formula & symmetry & theory & E_form [eV per atom] & measured \\
\hline
CdBiO2I & P2_1/m, No. 11 & HSE06 & -1.04 & - \\
Fe2SiO4 & Pnma, No. 62 & r²SCAN+U & -2.20 & formation enthalpy -1479.9 kJ/mol, or -2.1912 eV/atom (fayalite, 298 K) \\
K2Nb2WO9 & P21/m & r2SCAN & -2.60 & - \\
FeNaF4 & C2, No. 5 & r²SCAN+rVV10 & -2.75 & - \\
AuAgTe & P2_1/c, No. 14 & r²SCAN+rVV10 & -0.03 & - \\
OsLaBr & P-3m1, No. 164 & PBE & -1.01 & - \\
AgBr2 & C2/m & HSEsol & -0.29 & - \\
MoKCl6 & C2, No. 5 & r²SCAN+U+rVV10 & -1.25 & - \\
spinel Fe2MnO4 & Fd-3m, No. 227 & r²SCAN+U & -1.83 & formation enthalpy -1229 kJ/mol, or -1.8194 eV/atom (298 K) \\
BiLi3 & P6_3/m, No. 176 & r2SCAN & -0.53 & BiLi3 (Fm-3m): formation enthalpy -230 kJ/mol (298 K, thermochemical tables) \\
CuPt6Hf & Fm-3m, No. 225 & PBE & -0.55 & - \\
cubic Laves phase Al2Sc & - & r2SCAN & -0.53 & formation enthalpy -141.6 kJ/mol (reaction calorimetry) \\
RhMoNb2 & P4_2/mmc, No. 131 & PBE & -0.17 & - \\
Cr4NbTi & F-43m, No. 216 & r2SCAN & 0.09 & - \\
FeBa2O3 & Immm, No. 71 & HSE06 & -2.31 & - \\
CrI2 & C2/m, No. 12 & r²SCAN+rVV10 & -0.59 & formation enthalpy -158.2 kJ/mol, or -0.5465 eV/atom (monoclinic, 298 K) \\
Co3Li6I14 & P2/m, No. 10 & r²SCAN+rVV10 & -0.74 & - \\
PtCs2Sb2 & Cmcm, No. 63 & HSEsol & -0.44 & - \\
CaCO3 & P-1 & r²SCAN+rVV10 & -2.47 & CaCO3 (marble (calcite), R-3c): formation enthalpy -1207 kJ/mol (298 K) \\
RbBaTl4 & P6/mmm & r2SCAN & -0.31 & - \\
Be3B14 & R3m, No. 160 & r²SCANh & 0.01 & - \\
huntite-type TbFe3B4O12 & - & r²SCAN+U & -2.50 & - \\
LiBO2 & P21/c & HSE06 & -2.47 & formation enthalpy -1019.2 kJ/mol (298.15 K) \\
PNH3Cl3 & Cm, No. 8 & r²SCAN+D4 & -0.63 & - \\
CuS2 & P-3, No. 147 & r2SCAN & -0.07 & - \\
TmOBr & P4/nmm, No. 129 & PBE & -2.94 & - \\
AuTb2Ge6 & Amm2, No. 38 & r2SCAN & -0.41 & - \\
Mn4CaBaAs4 & P4/mmm, No. 123 & r2SCAN & -0.91 & - \\
NiAgCl3 & R3c, No. 161 & r2SCAN & -0.84 & - \\
Ag2K5Se2Cl3 & I4/mmm, No. 139 & rev-vdW-DF2 & -1.40 & - \\
Cr8Tl4O25 & P1, No. 1 & r²SCAN+U & -1.58 & - \\
Pb2FeTaO6 & R3m & r²SCAN+U & -2.10 & - \\